{"compound": "InAlN2", "space_group": "Cm", "system": "+1.2% uniaxial strain along [010]", "method": "PBE", "hole effective mass (harmonic mean over directions) [m0]": 0.420, "energy relative to the unstrained structure [meV/atom]": 1.189, "σ_uniaxial (tensile > 0) [GPa]": 2.491}
{"compound": "Sr2HfO4", "space_group": "I4/mmm", "system": "in the Sr2TiO4 lattice", "method": "optB88-vdW", "lowest Γ-point phonon frequency excluding acoustic modes (imaginary reported as negative) [cm^-1]": 92.66}
{"compound": "GaAlNP", "space_group": "Pmm2", "method": "r²SCAN+D3(BJ)", "remark": "doubtful", "density of states N(E) averaged over approximately E_F ± 0.2 eV [states/eV per atom]": 0.015}
{"compound": "ordered WSe1.25S0.75", "space_group": "Cm", "system": "-1.2% equibiaxial strain in (100)", "method": "GFN1-xTB (tight binding)", "calculated E_g [eV]": 1.5}
{"compound": "PbSnO2", "space_group": "P4/nmm", "method": "PBE+D3(BJ)", "a-axis lattice constant [Å]": 3.931, "c-axis lattice parameter [Å]": 9.834, "density [g/cc]": 7.820, "average nearest-neighbor distance ⟨d_NN⟩ [Å]": 2.293, "shortest center-to-vertex distance in the Pb coordination polyhedron [Å]": 2.318, "distance from Pb to its farthest first-shell neighbor [Å]": 2.318}
{"compound": "FeAlO3", "space_group": "R32", "system": "at 6 GPa", "lab value": "FeAlO3 (orthorhombic, Pna21) at ambient pressure: saturation moment per atom 0.08 μB (powder, approximate, spontaneous magnetization per Fe)", "method": "HSE03", "net spin moment [μB per atom]": 0.0}
{"compound": "AgLaNb2O7", "space_group": "I-4m2", "method": "SevenNet-l3i5 (machine-learned potential)", "heat of formation [eV per atom]": -2.5}
{"compound": "Al3B5N8", "space_group": "Pmm2", "system": "at 2 GPa", "method": "r²SCAN+rVV10", "calculated E_g [eV]": 3.0}
{"compound": "Na3V6N11", "space_group": "P4bm", "system": "at 2.5 GPa", "method": "PBEsol", "relative volume variation [%]": -4.479}
{"compound": "VIr2TaO8", "space_group": "Cmm2", "method": "SevenNet-0 (machine-learned potential)", "volume [Å3/atom]": 11}
{"compound": "LiAuSb", "space_group": "P-43m", "method": "LDA", "density of states N(E) averaged over approximately E_F ± 0.4 eV [states/eV per atom]": 0.426, "Γ-point frequency of the computational cell's topmost phonon branch [cm^-1]": 323.1, "ΔE relative to the F-43m configuration [meV/atom]": 101.7}
{"compound": "Fe3Co2Mn", "space_group": "P4/mmm", "method": "PBEsol", "volume [Å3/atom]": 11}
{"compound": "GeSb2Se2Te2", "space_group": "R3m", "method": "rev-vdW-DF2", "heat of formation [eV per atom]": -0.2}
{"compound": "Na2HgO2", "space_group": "I4/mmm", "lab value": "volume 15.49 Å³/atom (diffraction)", "method": "LDA", "volume [Å3/atom]": 14}
{"compound": "Mg3Zn5O8", "space_group": "P3m1", "method": "PBEsol", "a-axis lattice constant [Å]": 3.255, "c-axis lattice parameter [Å]": 20.60, "density [g/cc]": 4.635, "average nearest-neighbor distance ⟨d_NN⟩ [Å]": 1.970, "shortest center-to-vertex distance in the O coordination polyhedron [Å]": 1.962, "distance from O to its farthest first-shell neighbor [Å]": 1.989}
{"compound": "Hf2ZrCN2", "space_group": "I4/mmm", "method": "r2SCAN", "density of states N(E) averaged over approximately E_F ± 0.2 eV [states/eV per atom]": 0.233}